DFT results

According to DFT (PBE), tetragonal B2BeC2 (space group #140) has a magnetic moment per atom of 0.00 μ_B/atom. According to hybrid DFT (HSE06), trigonal Al2O6Te (space group #162) has a calculated Eg of 3.78 eV. According to HSE06+D3, monoclinic Bi2I5LaTe2 (space group #12) has a magnetic moment per atom of 0.00 μ_B/atom. According to DFT (r2SCAN), LaTi2O5F (space group Cm) has a volume of 13.4 Å³/atom. At the r2SCAN+rVV10 level, orthorhombic H2I2PtRb2 (space group #25) shows a D_calc of 4.71 g cm⁻³, a formation energy with respect to competing phases of 197 meV/atom and a cohesion energy of 2.98 eV atom⁻¹. According to r2SCAN+rVV10, MAX-phase Cr2GaN has a largest site-resolved magnetic moment of 2.17 μB, a saturation magnetisation μ_0M_s of 0.00 T, an abs((N_↑ − N_↓)/(N_↑ + N_↓)) at EF of 0.0 % and an energy of the lowest non-ferromagnetic order relative to the ferromagnetic state of -159 meV per magnetic atom. As measured, Cr2GaN (P63/mmc) has an ordered moment of 1.56 μB (for Cr, 6 K, neutron powder diffraction). At the DFT (PBE) level, rhombohedral O3PbSn (space group #161) shows a volume of 14.2 Å³/atom. When O3PbSn (Fd-3m) is measured, the volume is 15.39 Å³/atom (diffraction). At the r2SCAN+rVV10 level, NaPdH4 (space group Cmmm) shows a D_calc of 3.72 g cm⁻³, a formation energy with respect to competing phases of 184 meV/atom, a cohesion energy of 2.55 eV atom⁻¹ and an electronic DOS g(EF) of 0.08 per eV per atom. According to a calculation of masses (PBEsol's bands fitted to HSE06's, with spin-orbit coupling), chalcopyrite As2SiZn (space group #122) (carriers: both) has a p-type Fermi surface complexity factor calculated with the HSE06 hybrid functional of 0.90, an assured HSE06 complexity factor for holes of 0.9 and a min[E_VB1(k) − E_VB2(k)] for the top two valence bands near the VBM (HSE06) of 0.05 eV. At the DD-r2SCANH with spin-orbit coupling level, rhombohedral Al3GaO6 (space group #146) shows a DD-r²SCANH Eg(min. direct) − Eg(fundamental) of 0.06 eV. According to DD-RSH-CAM with spin-orbit coupling, tetragonal AlBCs2H8O8 (space group #81) has a calculated Eg of 9.56 eV. At the DFT (r2SCAN) level, hexagonal HTc (space group #194) shows a logarithmic average phonon frequency ω_log of 26.8 meV, a clean-limit London penetration depth (r2SCAN) of 33 nm, a ξ_clean (r²SCAN) of 945 nm and a λ⟨ω²⟩ (r2SCAN) of 588 meV². According to a learned potential, in random cells that it relaxed and DFT didn't, trigonal In2Li (space group #164) has a MLFF-predicted energy of ordering for MLFF-relaxed structures not relaxed in DFT of -3 meV/atom. At the r2SCAN+rVV10 with independent particles and r2SCAN+rVV10's gap level, orthorhombic Br3CsGe (space group #26) shows a high-frequency dielectric constant ε∞ in the independent-particle approximation of 5.90 and a spread of the absorption onset energy E_onset between polarisations of 0.27 eV. At the r2SCAN+rVV10 level, orthorhombic AlBr4Na (space group #63) shows a D_calc of 3.17 g cm⁻³, a formation energy with respect to competing phases of 33 meV/atom and a cohesion energy of 3.23 eV atom⁻¹. According to r2SCAN+rVV10, K4HfTe4 (space group Pnma) has a D_calc of 3.80 g cm⁻³, a formation energy with respect to competing phases of -10 meV/atom and a cohesion energy of 3.46 eV atom⁻¹.